Simulation summary

trigonal Sn2Hf3ScC2 (space group P3m1, No. 156) / r²SCAN / computed band gap 0.00 eV
Ni2RhCu (space group Cm) / HSE / computed band gap 0.00 eV
triclinic RbSb2PO12S2 (space group P-1, No. 2) / HSE / computed band gap 5.59 eV
orthorhombic manganese silicon nitride (space group Pna2_1, No. 33) / HSE / computed band gap 3.87 eV [lab value: band gap 3.5 eV (powder, diffuse reflectance)]
triclinic RbC2N7O6 (space group P-1, No. 2) / HSE / computed band gap 3.90 eV
rhombohedral MgLa2GeO6 (space group R-3, No. 148) / HSE / computed band gap 5.99 eV
AgNi2VSe4 (space group P-42m) / HSE / computed band gap 1.20 eV
orthorhombic Tl3Br2Cl (space group Immm, No. 71) / HSE / computed band gap 2.79 eV
tetragonal Al3Cu2Ru (space group P4/mmm, No. 123) / r²SCAN / computed band gap 0.00 eV
tetragonal PtEu2H4 (space group I4/mmm, No. 139) / HSE / computed band gap 0.46 eV
orthorhombic NpCrTl2O8 (space group Cmmm, No. 65) / HSE / computed band gap 2.20 eV
Hf2ZrS6 (space group C2/m) / HSE / computed band gap 1.69 eV
trigonal TiSrTeO6 (space group P312, No. 149) / HSE / computed band gap 4.30 eV
trigonal CaSr2S3 (space group P-3m1, No. 164) / r2SCAN+rVV10 / computed band gap 2.78 eV
Fr2NaSbBr6 (space group Fm-3m) / HSE / computed band gap 3.17 eV
orthorhombic barium bismuth tantalate (space group Cmc2_1, No. 36) / HSE / computed band gap 3.74 eV
C3H3F3LiNO3S (space group P21/c) / HSE / computed band gap 8.14 eV
AcSbS (space group P4/nmm) / HSE / computed band gap 0.00 eV
trigonal ZnLaRbBr6 (space group P-31c, No. 163) / HSE / computed band gap 4.75 eV
IrTeCl2 (space group C2/m) / HSE / computed band gap 1.86 eV
triclinic C20H30N8O8 (space group P-1, No. 2) / HSE / computed band gap 3.12 eV
orthorhombic BiSnBa2Sb (space group Pmmn, No. 59) / HSE / computed band gap 0.00 eV
rhombohedral BiLuO3 (space group R3c, No. 161) / HSE / computed band gap 4.25 eV
tetragonal Cu3BiS4 (space group I-42m, No. 121) / HSE / computed band gap 0.00 eV
Li2CoMn(PO4)2 (space group P21/m) / r2SCAN+U / computed band gap 3.17 eV
triclinic W2SnMnLi4O12 (space group P1, No. 1) / r2SCAN+U / computed band gap 1.73 eV
ErV2Al20 (space group Fd-3m) / r²SCAN (remark: 4f levels left out) / computed band gap 0.00 eV
Rb2KPaF8 (space group I-4m2) / HSE / computed band gap 6.78 eV
orthorhombic GaBa3S4Cl (space group Pnma, No. 62) / r2SCAN+rVV10 / computed band gap 3.58 eV
orthorhombic RbFrSb3 (space group Fmmm, No. 69) / HSE / computed band gap 0.34 eV
cubic VErF6 (space group Fm-3m, No. 225) / HSE (remark: 4f levels left out) / computed band gap 3.53 eV
orthorhombic ZnAgKSe2 (space group Cmme, No. 67) / HSE / computed band gap 2.25 eV